Computed values

r2SCAN meta-GGA run on FeMoCr (space group Cmmm) (remark: doubtful) finished: density of states within about 0.4 eV of the Fermi level = 0.639 states/eV per atom, spin polarisation near the Fermi level = 13.10 %, largest spin moment on one atom = 2.877 μB
r2SCAN meta-GGA run on TaB (space group Cmcm), Cl substituting for B (Cl_{B}), doped with 12.5% chlorine finished: density of states within about 0.4 eV of the Fermi level = 0.304 states/eV per atom
HISS run on CeCuGe (space group P63/mmc) finished: density of states within about 0.4 eV of the Fermi level = 0.170 states/eV per atom, spin polarisation near the Fermi level = 30.09 %, largest spin moment on one atom = 1.001 μB; vs measured: ordered moment = 1.11 μB (for Ce, 1.5 K, neutron powder diffraction)
DFT (PBEsol) run on Cr3Co (space group Pm-3n), neutral Co-on-Cr antisite, 32-atom cell finished: density of states within about 0.4 eV of the Fermi level = 1.369 states/eV per atom, spin polarisation near the Fermi level = -1.77 %, net spin moment of the cell = 7.964 μB, largest spin moment on one atom = 0.640 μB